Calculated properties

SrMgZn, (001) film, about 8 Å thick (on the ordered crystal's own axes), with Eu for the outermost Sr; LDA+U; magnetic moment: 2.4 Bohr magnetons per atom
tetragonal hafnium titanium germanide (Hf2TiGe2) in P4/mbm, (100) surface plane, 10.3 Å film; PBEsol; surface energy γ: 2.5 J/m2
hexagonal scandium zinc silicide (Sc3Zn4Si2) in P-62m, (10-10) surface plane, 22.2 Å film; HSE06; vacuum work function: 3.4 eV
tetragonal magnesium chromium manganese oxide (Mg6CrMnO8) in P4/mmm, neutral O_i, 32-atom cell, from the pure elements; r2SCAN+rVV10 (remark: doubtful: it includes the strain energy of another functional's geometry); formation energy: 0.7 eV
Bi2In3SbTe9, nanosheet; TASK (remark: doubtful); electron affinity: 4.7 eV
trigonal ordered MgSe0.5Te0.5 in P3m1; PBEsol; elastic constant C44: 11.30 GPa; polycrystalline Poisson's ratio ν (Hill average): 0.360; polycrystalline longitudinal sound velocity: 4.013 km/s; aggregate shear-wave velocity VS: 1.875 km/s; Debye temperature derived from elastic moduli: 203.2 K
TaWS2Se2, Sb substituting for Se (next to 1 Ta and 2 W) in a sheet, 1 in 12; LDA; N(E) within ~0.4 eV of EF: 0.446 states/eV per atom
alpha-trizinc divanadate, Cu_V, 1 in 4; r2SCAN50; total magnetic moment per cell: 4 μ_B; maximum local spin moment: 0.931 μ_B
orthorhombic Y2SSe2 in Immm; GLLB-SC; directionally averaged hole effective mass (harmonic mean): 0.501 m_e
trigonal Ta3W4Mo2 intermetallic in P-3m1; HSE06; N(E) within ~0.4 eV of EF: 0.415 states/eV per atom
orthorhombic barium lead hafnium oxide (BaPbHf2O6) in Pmm2, N_O (site 4 of 4), 4.17% N; r²SCAN; total magnetic moment per cell: 1 μ_B; maximum local spin moment: 0.512 μ_B
tetragonal Ag4Bi3SbO4S4 in I4mm; OFR2; electron band mass: 0.25 m_e
AlSiO3, (10-10)-cut slab, about 8 Å thick (on the ordered crystal's own axes), with Se for the outermost O; PBEsol; ionization energy: 4.9 eV
triclinic Mg4Sc4Sn4PN11 in P1, close pair; DD-r2SCANH (remark: doubtful: the cells may differ in a second way, such as a distortion that only some of them made, so their differences needn't come from the stated change); calculated largest eigenvalue gap in the neighborhood of the Fermi level: 2.906 eV; calculated energy gap between occupied and unoccupied states: 2.906 eV
trigonal LaAu2AgAl2 intermetallic in P-3m1, (10-10) surface plane, 11.5 Å film; HSE06; vacuum work function: 4.3 eV
orthorhombic Au3AgSn2 intermetallic in Cmcm; PET-MAD-S 1.6 (machine-learned potential); volume per atom: 22 Å³/atom
hexagonal W2Ru3Ir3 intermetallic in P-6m2, Ta_W (site 1 of 2), 1 in 6; r²SCAN; a-axis length: 5.484 Å; lattice constant c: 4.385 Å; average bond length at the dopant site (12 nearest neighbors): 2.741 Å; relative change in volume per atom: 0.500 %
lonsdaleite germanium; GFN1-xTB (tight binding); volume per atom: 24 Å³/atom [experiment: Ge (Fd-3m): volume 22.63 Å³/atom (diffraction)]
orthorhombic gold zinc indium antimonide (Au7ZnIn2Sb2) in Fmmm, Pt_Au (6-fold site), 1 in 14; r²SCAN; substitution energy: -0.7 eV
orthorhombic Ga2Al2PSb2As in Pmm2; PBEsol; formation energy per atom: -0.2 eV per atom
trigonal TiSn2S2Se4 in P-3m1, Cl_Se (next to 3 Ti), 1 in 16; r2SCAN+D3(BJ) (remark: doubtful); total magnetic moment per cell: 1 μ_B
orthorhombic Mg2AgGaSe2S2 in Fmm2; LDA; calculated band-gap energy: 1.7 eV
Ba3Ti2InO9 in P-3m1; PBEsol; N(E) within ~0.4 eV of EF: 0.595 states/eV per atom; spin polarization ratio near the Fermi energy: -19.43 %; maximum local spin moment: 0.139 μ_B
Sb2Se2S, sheet; HSE06@PBE (remark: doubtful); electron affinity: 4.2 eV